Calculated properties

compound	symmetry	system	method	remark	calculated band gap [eV]	measured
Cs2SrMgBi2	P-4m2	-	PBE0	-	1.68	-
PdAuAgIn	I-4m2	-2.4% biaxial strain in the (100) plane	HISS	-	0.00	-
Nb3TiC2Ge2	P3m1	-	HSE	-	0.00	-
WC-type molybdenum mononitride	-	-	r2SCAN+rVV10	-	0.00	MoN (phase not stated): band gap 0 eV (a metal, no gap)
beta-tin nitride	P63/m	-	GGA-PBEsol	doubtful: the gap is so narrow that the bands may be crossed or inverted	0.10	Sn3N4 (γ, spinel, Fd-3m): band gap 1.6 eV (direct, approximate)
CsRbHOCl	P1	(001) biaxial strain, ε = +1.5%	evGW0@r2SCAN	-	6.02	-
NbVW2	P4/mmm	-	DFT-LDA	-	0.00	-
CdZnSSe	Pmm2	-	GW (G0W0@r2SCAN)	-	2.14	Cd0.5Zn0.5S0.5Se0.5 (wurtzite, P63mc): band gap 2.45 eV (film, 300 K, optical transmission)
MgZnSeS	P1	-	DFT-LDA	-	1.83	-
Be2Zn3S4Se	I-4m2	-	evGW0@r2SCAN	-	4.28	-
hexagonal Gd2O3	P-3m1	-	DD-r2SCANH	doubtful: the k-points may have missed a band edge, or a crossing of bands	6.08	Gd2O3 (Ia-3): band gap 5.6 eV
BaAl2S4	I422	-	DFT-LDA	-	3.56	BaAl2S4 (cubic, Pa-3): band gap 4.1 eV
Li3InAl2S6	I-4	-	DD-r2SCANH	-	5.16	-
hexagonal lithium iodate	-	(0001) biaxial strain, ε = -0.8%	SCAN+rVV10	-	3.76	unstrained LiIO3 (P63): band gap 4.37 eV (298 K)
perovskite potassium zinc fluoride	-	at 5 gigapascals	HSE	-	6.47	-
chalcopyrite copper gallium sulfide	I-42d	(001) biaxial strain, ε = +1.5%	GW (G0W0@HSE06)	-	2.08	unstrained CuGaS2 (chalcopyrite, I-42d): band gap 2.43 eV (300 K)